DFT results

Ge2 Se1 Sn1 Te2 in P3m1, (11-20)-oriented surface, 8.5 Å film by HSE06@PBE -> calculated band gap 1.08 eV
C3 Hf1 Ta2 in I4/mmm by PET-OMAD-S (machine-learned potential) -> formation energy -0.82 eV/atom
Mg6 O12 Se1 Te1 in R-3 by GGA-PBEsol -> formation energy -2.09 eV/atom
Mo1 Se6 Te2 W3 in Pm by PBE+D3(BJ) -> density 8.802 g/cm³, mean distance to the nearest neighbour 2.575 Å, lattice constant a 6.066 Å, lattice constant b 3.312 Å, lattice constant c 13.06 Å, β of the conventional cell 98.18 °
HfZrTi2N4 in Pmmm, neutral Hf-on-Zr antisite, 32-atom cell by GGA-PBEsol -> density of states within about 0.4 eV of the Fermi level 0.392 states/eV per atom
MgTa2O6 in P42/mnm, (001) surface, 9.2 Å film by GGA-PBE (remark: doubtful: it includes the strain energy of another functional's geometry) -> surface energy 1.86 J/m2
Al2SeS in R3m, sheet, 3 layers by HSE06@PBE (remark: doubtful) -> ionization energy 6.05 eV
Mg1 Te4 Zn3 in P6$_3$mc by PET-MAD-S 1.6 (machine-learned potential) -> energy of mixing from MgTe and ZnTe in the P63mc structure 10.25 meV/atom
SRO in Pnma, (001)-oriented surface, 11.2 Å film by r²SCAN (remark: doubtful: differences from other cells or methods may come from unequal k-meshes, smearings or other settings) -> largest spin moment on one atom 1.053 μB
ruthenium diboride in Pmmn by r²SCAN -> density of states within about 0.4 eV of the Fermi level 0.230 states/eV per atom
HfZrSe6, sheet by WC (remark: doubtful) -> ionization energy 5.16 eV
C3 Nb1 Ta3 in Cm by GGA-PBEsol -> density of states within about 0.4 eV of the Fermi level 0.324 states/eV per atom
calcium metavanadate in C2/m by GGA-PBE -> lattice constant a 10.81 Å, lattice constant b 3.655 Å, lattice constant c 7.247 Å, density 2.808 g/cm³, mean distance to the nearest neighbour 1.789 Å, β of the conventional cell 100.7 °; vs observed: a = 10.049, b = 3.671, c = 7.033 Å (powder XRD, on the paper's own axes)
Al1 B1 Ga2 Sb4 in R3m by GGA-PBEsol -> density of states within about 0.4 eV of the Fermi level 0.061 states/eV per atom
norsethite BaMgC$_2$O$_6$ in R-3m by r²SCAN -> lattice constant a 5.038 Å, lattice constant c 16.50 Å, density 3.869 g/cm³, mean distance to the nearest neighbour 1.529 Å, shortest distance between two atoms 1.288 Å; vs observed: a = 5.022, c = 16.752 Å (X-ray diffraction); BaMgC2O6 (norsethite, R32): density = 3.838 g/cm³ (298 K, X-ray)
bcc Fe in Im-3m, (111) surface, 4.8 Å film by GGA-PBEsol -> mean distance to the nearest neighbour 2.367 Å, distance between the film's outermost nuclei 3.800 Å, shortest distance between two atoms 2.332 Å
In2AlAs3 in I-4m2, (100) surface, 8.5 Å film by GGA-PBEsol -> ionization energy 5.02 eV
B4 Mo1 Nb1 in Immm by PET-OMAD-S (machine-learned potential) -> transverse speed of sound in a polycrystal 4.954 km/s, elastic Debye temperature 789.9 K
Al1 Rh1 Th1 in P31m, neutral missing rhodium atom (V$_{\mathrm{Rh}}$) (next to 6 Al and 3 Th), 27-atom cell by r²SCAN -> mean outward shift of the defect site's first shell of neighbours -0.001 Å, largest shift of a host atom 0.078 Å
C2 Hf1 Zr1 in R-3m, phosphorus substituting for carbon (P$_{\mathrm{C}}$), 1 in 14 by GGA-PBEsol -> substitution energy 0.12 eV
chalcopyrite-type CuPN$_2$ by PBE+D3(BJ) -> calculated band gap 1.85 eV
Ag1 Ir1 Te4 in P2$_1$/c, (010)-oriented surface, 13.2 Å film by LDA -> density of states within about 0.2 eV of the Fermi level 0.340 states/eV per atom
Mn2 Ni5 Pt1 in P4/mmm, neutral missing platinum atom (V$_{\mathrm{Pt}}$), 32-atom cell, from the pure elements by MACE-MPA-0 (machine-learned potential) -> formation energy 2.19 eV
Al3 Ga1 O6 in R3, cadmium substituting for aluminum (Cd$_{\mathrm{Al}}$) (site 3 of 3), 1 in 12 by GGA-PBEsol -> net spin moment of the cell 1 μB, largest spin moment on one atom 0.094 μB